LaNi2AsN (Cmcm): calculated and measured properties

Resistivity at 300 K. Calculations give 38 μΩ cm with r2SCAN and 38.25 μΩ cm with phonons alone in r2SCAN, at 300 K. Experiment gives 350 μΩ cm (polycrystal, 295 K, DC resistivity).

Band gap. Calculations give 0.00 eV with r2SCAN-L, 0.00 eV with PBEsol+DMFT, 0.00 eV with WC, 0.00 eV with r2SCAN+rVV10, 0.00 eV with optB86b-vdW, 0.00 eV with LDA, 0.00 eV with BEEF-vdW, 0.00 eV with HSE06, 0.00 eV with PBEsol, 0.00 eV with LDA (VWN), 0.00 eV with r2SCAN and 0.00 eV with LAK. In the lab it is 0 eV (metallic, no gap).